Simulation summary

formula	space group	system	theory	remark	volume per atom [Å^3/atom]	experiment
trigonal ZrHfS3Te	P3m1	-	optB86b-vdW	-	24.0	-
monoclinic SiO2 (silica)	C2	-0.8% biaxial strain parallel to (010)	HISS	-	15.4	unstrained SiO2 (P3221): volume 12.56 Å³/atom (298 K, diffraction)
monoclinic SnCo	P21/m	-	PBEsol	doubtful: it relaxed to a cell whose proportions differ from the given one's by over 8%	15.6	-
trigonal ZnCd3S2Te2	P3m1	pressurized to 1.5 GPa	PBEsol	-	27.0	-
Al2GeS	I-42d	-0.5% biaxial strain in the (110) plane	PBE0+SOC	-	21.8	-
Rb3K3OSe2	Fmm2	-	LDA	-	28.3	-
Ta2V3CN4	P3m1	-	PBEsol	-	9.5	-
tetragonal Ni2SrB2N	I4/mmm	-	HSE06	-	11.2	-
rhombohedral GaTi2N	R-3m	pressurized to 20 GPa	TM	-	11.7	-
Ca8SnGeP2	I4/mmm	at 3 GPa	PET-OMat-S (machine-learned potential)	-	28.0	-
cubic ZrY3O	Pm-3m	-	PBEsol	-	21.7	-
GeSi3	R-3	-0.5% biaxial strain in the (0001) plane	r2SCAN	-	18.8	-